{"compound": "Pd1 Pt3 Y2 Zn2", "space_group": "No. 156", "method": "r2SCAN meta-GGA", "density of states within about 0.2 eV of the Fermi level [states/eV per atom]": 0.367}
{"compound": "Au1 Ga1", "space_group": "No. 194", "method": "r2SCAN meta-GGA", "calculated band gap [eV]": 0.0, "observed": "Au1 Ga1 (Pnma): band gap = 0 eV (a metal, no gap)"}
{"compound": "In1 S1", "space_group": "No. 166", "system": "[11-20]–[0001] shear strain: +1.5%", "method": "r2SCAN+D3(BJ)", "lowest optical phonon at the zone centre (negative if imaginary) [cm⁻¹]": 47.68}
{"compound": "Nb1 Ni1 Si1", "space_group": "No. 139", "method": "MACE-MPA-0 (machine-learned potential)", "volume [Å³/atom]": 14}
{"compound": "Cl1 H1 I1 K1", "space_group": "No. 6", "method": "SCAN+rVV10", "volume [Å³/atom]": 35}
{"compound": "Cu1 Nb1 Pt2", "space_group": "No. 123", "method": "r2SCAN meta-GGA", "resistivity times mean free path, ρλ (in the basal plane) [10⁻¹⁶ Ω m²]": 8.954, "resistivity times mean free path, ρλ (along c) [10⁻¹⁶ Ω m²]": 5.324}
{"compound": "Ge1 Mg3 O8 Zn3", "space_group": "No. 12", "method": "DFT (PBEsol)", "volume [Å³/atom]": 10}
{"compound": "Hf1 N2 O1 Zr1", "space_group": "No. 107", "method": "MS0", "remark": "doubtful", "electron effective mass [m_e]": 0.35}
{"compound": "Ga1 S3 Sb3 Se3", "space_group": "No. 146", "method": "SevenNet-l3i5 (machine-learned potential)", "remark": "doubtful: it relaxed to a cell whose proportions differ from the given one's by over 8%", "elastic constant C44 [GPa]": 2.57, "Poisson's ratio (Hill average)": 0.394, "longitudinal speed of sound in a polycrystal [km/s]": 2.289, "transverse speed of sound in a polycrystal [km/s]": 0.957, "elastic Debye temperature [K]": 104.6}
{"compound": "La1 P2 Pd2 Sr1", "space_group": "No. 164", "method": "DFT (PBEsol)", "remark": "without LO-TO splitting", "highest zone-center phonon [cm-1]": 300}
{"compound": "zincblende TiN", "method": "HSE06 hybrid DFT", "remark": "doubtful: it includes the strain energy of another functional's geometry", "formation energy [eV/atom]": -1.6, "observed": "TiN (face-centred cubic, Fm-3m): formation enthalpy = -80.5 kcal/mol"}
{"compound": "Ti3Rh", "space_group": "Cmcm", "method": "r2SCAN meta-GGA", "density of states within about 0.2 eV of the Fermi level [states/eV per atom]": 0.841}
{"compound": "Sn2 Zn1", "space_group": "No. 225", "method": "DFT (PBEsol)", "remark": "without LO-TO splitting", "highest zone-center phonon [cm-1]": 121}
{"compound": "CuPt-type In0.5Al0.5P", "system": "-2% isotropic strain within the (0001) plane", "method": "GFN1-xTB (tight binding)", "remark": "without LO-TO splitting", "highest zone-center phonon [cm-1]": 381}
{"compound": "AlHfTaO6", "space_group": "P42nm", "method": "MACE-MPA-0+D3(BJ) (machine-learned potential)", "bulk modulus [GPa]": 210}
{"compound": "Si11 Sn3", "space_group": "No. 160", "method": "DFT (PBEsol)", "lowest optical phonon at the zone centre (negative if imaginary) [cm⁻¹]": 39.31, "mean lattice thermal conductivity at 300 K [W/(m K)]": 35.05, "lattice thermal conductivity across the c axis at 300 K [W/(m K)]": 41.82, "lattice thermal conductivity along the c axis at 300 K [W/(m K)]": 21.50, "mean lattice thermal conductivity at 300 K with a single isotope of each element [W/(m K)]": 38.78}
{"compound": "Ba2 Cu1 Ge6 Pt1", "space_group": "No. 38", "method": "DFT (PBEsol)", "lowest optical phonon at the zone centre (negative if imaginary) [cm⁻¹]": 81.49}
{"compound": "D022-MgAl3", "method": "DFT (PBEsol)", "volume [Å³/atom]": 17}
{"compound": "Ag2 Ir1 Ti1", "space_group": "No. 123", "method": "DFT (PBEsol)", "lowest optical phonon at the zone centre (negative if imaginary) [cm⁻¹]": 93.95}
{"compound": "Mo2 N4 Ta1 W1", "space_group": "No. 38", "method": "HSE06 hybrid DFT", "formation energy [eV/atom]": -0.5}
{"compound": "CdMg2OTe2", "space_group": "C222", "method": "DFT (PBEsol)", "formation energy [eV/atom]": -0.9}
{"compound": "YZrSb", "space_group": "P4/nmm", "method": "r2SCAN meta-GGA", "volume [Å³/atom]": 26}
{"compound": "Al1 Fe3", "space_group": "No. 225", "method": "TASK", "magnetic moment [μB/atom]": 2.0, "observed": "saturation moment per atom = 1.3 μB"}
{"compound": "Au1 Pd1 Y2", "space_group": "No. 225", "method": "r2SCAN meta-GGA", "formation energy [eV/atom]": -0.9}
{"compound": "Ga4 Hf1 Sc3 Ta4", "space_group": "No. 107", "system": "-4.5% [100] uniaxial strain", "method": "r2SCAN+D3(BJ)-ATM", "volume [Å³/atom]": 18}
{"compound": "Hf1 O4 Sn1", "space_group": "No. 119", "system": "+0.8% isotropic strain within the (110) plane", "method": "PET-OMAD-S (machine-learned potential)", "energy relative to the unstrained cell [meV/atom]": 0.994, "mean in-plane stress, positive in tension [GPa]": 1.408}
{"compound": "I2 Pt1 Te1", "space_group": "No. 11", "method": "r2SCAN+rVV10", "electron effective mass [m_e]": 0.41}
{"compound": "Mg1 Se2 Sr1", "space_group": "No. 166", "system": "+1.5% isotropic strain within the (0001) plane", "method": "vdW-DF3-opt1", "energy relative to the unstrained cell [meV/atom]": 3.243, "mean in-plane stress, positive in tension [GPa]": 1.417}
{"compound": "Mg2SiO4", "space_group": "Fd-3m", "system": "-1.2% biaxial strain in the (001) plane", "method": "DFT (PBEsol)", "remark": "without LO-TO splitting", "highest zone-center phonon [cm-1]": 822, "observed": "unstrained Mg2SiO4 (spinel, Fd-3m): highest zone-centre phonon = 837 cm⁻¹ (powder, micro-Raman)"}
{"compound": "Cr2Ta2C3", "space_group": "C2/m", "method": "r2SCAN meta-GGA", "formation energy [eV/atom]": -0.4}
{"compound": "O4 Sn3", "space_group": "No. 14", "system": "under biaxial strain of +3.6% in the (100) plane, other dimensions fixed", "method": "HSE06 hybrid DFT", "calculated smallest direct gap [eV]": 3.075}
{"compound": "Al1 La2 Pb1", "space_group": "No. 38", "method": "r2SCAN meta-GGA", "remark": "without LO-TO splitting", "highest zone-center phonon [cm-1]": 224}